Calculated properties

crystal & symmetry & case & observed & theory & remark & result \\
\hline
CrSbSe3 & Pnma & Ni substituting for Cr, 1 in 8 & undoped CrSbSe3 (Pnma): band gap 0.7 eV (polycrystal, resistivity against temperature) & HSE06 & - & calculated maximum gap around the Fermi energy 0.590 eV; calculated gap between the highest occupied and lowest unoccupied levels 0.256 eV; total magnetic moment per cell 22 μB; largest local spin magnetic moment μ$_{spin}$ 3.163 μB \\
inverse Heusler Mn2CoGe & F-43m & - & - & SOGGA & doubtful & near-Fermi-level density of states (DOS, window half-width ≈ 0.4 eV) 0.781 states/eV per atom; spin polarisation of the electronic states near the Fermi level 64.86 %; largest local spin magnetic moment μ$_{spin}$ 2.659 μB \\
AuCa$_6$Sb$_2$ & #189 & - & - & PET-OMat-S (machine-learned potential) & - & volume 30.9 A^3/atom \\
BaSi2TeO8 & C2/m & Bi substituting for Si, 1 in 6 & - & DD-RSH-CAM & - & calculated maximum gap around the Fermi energy 5.275 eV; calculated gap between the highest occupied and lowest unoccupied levels 5.275 eV; total magnetic moment per cell 1 μB; largest local spin magnetic moment μ$_{spin}$ 0.710 μB \\
YAlGe & I4/mmm & La substituting for Y, 1 in 10 & - & HSE06 & - & near-Fermi-level density of states (DOS, window half-width ≈ 0.4 eV) 0.363 states/eV per atom \\
ReW$_{3}$S$_{7}$Se & No. 156 & substitutional F on the S site (site 7 of 7), 1/21 substitution & - & HISS & - & near-Fermi-level density of states (DOS, window half-width ≈ 0.4 eV) 0.221 states/eV per atom \\
YSc3Al2N6 & P2/m & neutral Sc vacancy (site 2 of 2), 24-atom cell, from the pure elements & - & MS1 & doubtful: it includes the strain energy of another functional's geometry & formation enthalpy 8.11 eV \\
Al$_2$CS (110) & #122 & 5.3-Å-thick slab & - & WC & - & EA 4.18 eV \\
ScTi4Rh5 & P4/mmm & neutral Ti-on-Rh antisite (site 2 of 3), 40-atom cell, from the pure elements & - & SevenNet-0 (machine-learned potential) & - & formation enthalpy 1.49 eV \\
SrH4N2 & I41/amd & (110) surface, 7.7 Å film & - & rSCAN & doubtful: it includes the strain energy of another functional's geometry & surface energy σ 0.36 J/m² \\
Au$_2$Se$_4$SiSr (010) & #23 & 15.4-Å-thick slab & - & HISS & - & calculated direct band gap 2.412 eV \\
AlInMg$_4$Pt$_2$ (11-20) & #187 & 6.7-Å-thick slab & - & HSE06 & - & near-Fermi-level density of states (DOS, window half-width ≈ 0.2 eV) 0.428 states/eV per atom \\
In$_8$Mg$_2$Ni & #123 & neutral interstitial C atom, supercell of 33 atoms & - & LDA & - & near-Fermi-level density of states (DOS, window half-width ≈ 0.4 eV) 0.419 states/eV per atom \\
Al$_3$FeLa$_3$Si$_2$ (10-10) & #189 & 6.1-Å-thick slab & - & HISS & - & magnetic moment 0.28 μ_B/atom \\
WO3 & Pm-3m & Cd substituting for W, 1 in 8 & - & r2SCAN & - & calculated gap between the highest occupied and lowest unoccupied levels 0.000 eV \\
SSe$_5$Sn$_2$Ta & #156 & - & - & r2SCAN+D3(BJ) & - & near-Fermi-level density of states (DOS, window half-width ≈ 0.4 eV) 0.233 states/eV per atom \\
LiMn$_2$Rh$_3$ & #123 & - & - & PBEsol & - & magnetic moment 1.14 μ_B/atom \\
Ge$_2$O$_3$Se & #4 & - & - & r2SCAN & - & volume 18.2 A^3/atom \\
S$_2$SeTeW$_2$ & #156 & - & - & OFR2 & - & calculated gap between the highest occupied and lowest unoccupied levels 0.074 eV \\
Cl$_4$K$_2$RbTl & #10 & Br-for-Cl substitution (next to 3 K, 1 Rb and 2 Tl), sublattice concentration 1/16 & - & HSE06 & - & substitution energy 0.29 eV \\
Bi$_2$Pb$_3$S$_6$ & #2 & neutral missing S atom (site 7 of 7), relative to the pure elements, supercell of 44 atoms & - & r2SCAN & - & formation enthalpy 2.03 eV \\
RbNaMg2Bi2 & P4mm & - & - & HSE06 & - & calculated maximum gap around the Fermi energy 0.649 eV; calculated gap between the highest occupied and lowest unoccupied levels 0.649 eV \\
BaBi3 & Pm-3m & Sb substituting for Bi, 1 in 24 & - & HSE06 & doubtful & near-Fermi-level density of states (DOS, window half-width ≈ 0.4 eV) 0.488 states/eV per atom \\
wurtzite CdTe & #186 & - & CdTe (P63mc): band gap 1.47 eV (film, UV-Vis absorption) & r2SCAN+rVV10 & - & calculated maximum gap around the Fermi energy 1.230 eV; calculated gap between the highest occupied and lowest unoccupied levels 1.230 eV \\